At the r2SCAN+D3(BJ)-ATM level, ordered Mo0.25W0.75Te2 (space group No. 2) (remark: doubtful: it includes the strain energy of another functional's geometry) shows a heat of formation of -0.16 eV per atom.
According to DFT-PBEsol, Sn2LiCl5 (space group No. 1) (+2% isotropic strain within the (001) plane) has a theoretical energy gap of 2.38 eV.
At the DFT-PBEsol level, AlGa2N2P (space group No. 44) (+1% biaxial strain in (010), no Poisson relaxation) (remark: doubtful: the gap is so narrow that the bands may be crossed or inverted) shows a theoretical energy gap of 0.06 eV.
According to rVV10, C20H14P2O2 (space group No. 2) has an atomic volume of 10.2 Å^3/atom.
According to DFT-r2SCAN, YBaBS4 (space group No. 12) (using the BaBiBS4 cell parameters) has a directionally averaged hole effective mass (harmonic mean) of 0.952 mₑ.
At the PET-OMat-S (machine-learned potential) level, Al5PtNi4 (space group No. 123) (remark: without LO-TO splitting) shows an ω_max(Γ) of 352 cm⁻¹.
According to SG4, CoTi3Hf3SeS (space group No. 174) has an atomic volume of 15.9 Å^3/atom.
According to DFT (LDA), CdPd5Sb (space group No. 123) (using the Pd5InSb cell parameters) has a theoretical energy gap of 0.00 eV.
According to HSE06+D3, CClN (space group No. 59) (remark: without LO-TO splitting) has an ω_max(Γ) of 2350 cm⁻¹. As measured, CClN (Pmmn) has a highest zone-centre phonon of 2210 cm⁻¹ (polycrystal, 78 K, Raman).
According to GAM, CoMnYGe2 (space group No. 119) (remark: doubtful) has a heat of formation of -0.30 eV per atom.
According to DFT-HSE06, Cu2GeS3 (space group No. 8) (ordered Cm structure) (remark: doubtful: it includes the strain energy of another functional's geometry) has an energy relative to the ordered Imm2 structure of 115.0 meV/atom.
At the DFT-r2SCAN level, Co3Ir (space group No. 12) shows a ⟨v_F⟩ of 3.795 10⁵ m/s, a spin polarization near E_F of -54.47 % and a maximum spin magnetic moment on a single atom of 2.008 Bohr magnetons.
At the DFT-PBEsol level, Ga2AlAs3 (space group Cm) shows an electron band mass of 0.05 mₑ.
According to DSH, Cs3TaO2S2 (space group Imm2) has a theoretical energy gap of 5.59 eV.
At the r2SCAN+D3(BJ) level, AsS2 (space group No. 12) shows an atomic volume of 21.4 Å^3/atom.
At the OFR2 level, C12H11Cl3CoN6 (space group No. 2) (under an applied pressure of 1 GPa) shows a net spin moment of 0.09 μ_B/atom.